First-principles data

When Sc2CdN (P63/mmc) is calculated with r2SCAN meta-GGA, the average volume per atom is 17 Å3/atom. When Sc11Nb3O24 (P1, triclinic) is calculated with r²SCAN+rVV10, the ΔEf is -3.7 eV atom⁻¹. We ran HSE06 hybrid DFT on CuBeGaSe3 (Cm, monoclinic) and found that its calculated energy band gap is 1.8 eV. We ran a hybrid's calculation of manganese's light (HSE06 ΔSCF on r²SCAN+U's structure, scaled to measurement) on cubic spinel zinc aluminum sulfide and found that its luminescence energy of divalent manganese is 2.073 eV.